First-principles data

Ba4Se3O (Pm-3m) | GGA-PBE | mean electron effective mass 0.44 m_e
In4SbP3 (P-43m) | PET-OMAD-S (machine-learned potential) | Vickers hardness (empirical estimate) 4.167 GPa | longitudinal speed of sound in a polycrystal 4.285 km/s | transverse speed of sound in a polycrystal 2.329 km/s | elastic Debye temperature 256.3 K
TiTaSiGe (Pmm2) | r²SCAN | formation energy -0.33 eV/atom
In6WO12 (R-3), +1.5% biaxial strain in the (0001) plane | PET-OMat-S+D3(BJ) (machine-learned potential) | energy relative to the unstrained cell 4.086 meV/atom | mean in-plane stress, positive in tension 3.361 GPa
LaGaO3 (Imma), +0.75% uniaxial strain along [001] | HSE06 | theoretical band gap 4.84 eV; vs observed: unstrained LaGaO3 (Pnma): band gap 4.4 eV
8H-SiC (P63mc), +2% biaxial strain in the (0001) plane | PET-MAD-S 1.6 (machine-learned potential) | energy relative to the unstrained cell 13.66 meV/atom | mean in-plane stress, positive in tension 10.22 GPa
H12CuGeN2O6 (P-1), on the lattice of H12CuSnN2O6 | r2SCAN+D3(BJ) | mean distance to the nearest neighbour 1.082 Å | mean distance from the Ge site to its 6 nearest neighbours 1.914 Å
Ge3Si3N8 (Cc), at 20 GPa | r²SCAN (remark: doubtful) | hole mass (harmonic mean over directions) 1.378 m_e
MnZnTe2 (Cm), -0.75% biaxial strain in the (010) plane | rev-vdW-DF2+U | net magnetic moment 0.00 μB/atom
SnGeSe2 (Pmn21), -2.25% biaxial strain in the (010) plane | rev-vdW-DF2 | energy relative to the unstrained cell 7.636 meV/atom | mean in-plane stress, positive in tension -2.165 GPa
Ga3Al3PSb5 (P3m1) | PET-OMAD-S (machine-learned potential) | shear modulus (Hill average) 27.19 GPa | Young's modulus (Hill average) 69.52 GPa | elastic constant C11 92.52 GPa | elastic constant C12 33.69 GPa | elastic constant C13 29.11 GPa | elastic constant C33 102.3 GPa
ScN (P63mc), on the lattice of GaN | rSCAN | theoretical band gap 3.19 eV; vs observed: unstrained ScN (Fm-3m): band gap 0.9 eV
TaMoSe4, sheet, +2% uniaxial strain in its plane, at right angles to a shortest lattice vector, other dimensions held | LDA | work function 5.70 eV
WMo (Ama2), +1.2% biaxial strain in the (010) plane | GGA-PBEsol | lattice constant a 5.059 Å | lattice constant b 7.022 Å | lattice constant c 7.188 Å | density 14.55 g/cm³ | mean distance to the nearest neighbour 2.583 Å | shortest distance from Mo to its first shell of neighbours 2.512 Å
Fe3CoPtNi (P4mm) | r²SCAN | net magnetic moment 1.97 μB/atom
Mn2CoO3 (Immm), -2.4% biaxial strain in the (001) plane | GGA-PBEsol | lattice constant a 2.965 Å | lattice constant b 4.186 Å | lattice constant c 9.196 Å | density 6.307 g/cm³ | mean distance to the nearest neighbour 2.094 Å | shortest distance from Mn to its first shell of neighbours 2.095 Å
CoCuGe2 (Pmn21), -1% biaxial strain in the (100) plane | GGA-PBEsol | volume 13.4 Å³/atom
bcc Na | r²SCAN | density of states within about 0.2 eV of the Fermi level 0.453 states/eV per atom | mean Fermi velocity 11.00 10⁵ m/s | Drude plasma energy (mean over directions) 6.038 eV | resistivity times mean free path, ρλ (mean over directions) 14.53 10⁻¹⁶ Ω m²; vs observed: plasma energy 5.7 eV (by fitting optical data)
Mn9InGa2 (P-62m), +1% biaxial strain in the (0001) plane | LDA | density of states within about 0.4 eV of the Fermi level 1.230 states/eV per atom | spin polarisation near the Fermi level -10.81 % | largest spin moment on one atom 0.666 μB
LaLuAl2O6 (R32), +2.4% biaxial strain in the (0001) plane | GGA-PBEsol (remark: doubtful) | energy relative to the unstrained cell 16.54 meV/atom
In2Ga2P3Sb (Amm2), +1.5% shear strain between [001] and [010] | GGA-PBEsol | energy relative to the unstrained cell 0.736 meV/atom | shear stress 0.634 GPa
BaCdPF (P4/nmm), +4.5% biaxial strain in the (001) plane | HSE06@PBE | theoretical smallest direct gap 1.458 eV
Pt2Te2SeS (Pm) | GGA-PBE | density of states within about 0.2 eV of the Fermi level 0.289 states/eV per atom
wurtzite LiF (P63mc) | LDA | formation energy -3.07 eV/atom; vs observed: LiF (Fm-3m): formation enthalpy -605 kJ/mol
PtO2, two-dimensional crystal, -0.8% biaxial strain in its plane | HSE06@PBE | theoretical band gap 3.37 eV
Mn3Co3GaPb (P4mm) | SevenNet-l3i5 (machine-learned potential) | shear modulus (Hill average) 66.60 GPa | Young's modulus (Hill average) 158.0 GPa | elastic constant C11 142.5 GPa | elastic constant C12 10.61 GPa | elastic constant C13 82.26 GPa | elastic constant C33 189.2 GPa
Hf2ZrSe6 (P-3m1), -0.8% biaxial strain in the (0001) plane | PBE+D3(BJ) (remark: without LO-TO splitting) | highest zone-center phonon frequency 266 cm-1
wurtzite CdS, +2% biaxial strain in the (0001) plane, other dimensions held | Stillinger-Weber (force field) | energy relative to the unstrained cell 9.186 meV/atom | mean in-plane stress, positive in tension 2.860 GPa
SbGaPAs (R3m) | GGA-PBE | lowest optical phonon at the zone centre (negative if imaginary) -53.74 cm⁻¹
Zr3O (R32) | GGA-PBE | volume 18.0 Å³/atom; vs observed: Zr3O (R-3c): volume 17.83 Å³/atom (diffraction)
Cd2ZnSeTe2 (Imm2), +3% biaxial strain in the (100) plane | GGA-PBEsol | volume 31.1 Å³/atom
MoPF (P-6m2) | vdW-DF | density of states within about 0.2 eV of the Fermi level 0.969 states/eV per atom | spin polarisation near the Fermi level 35.08 %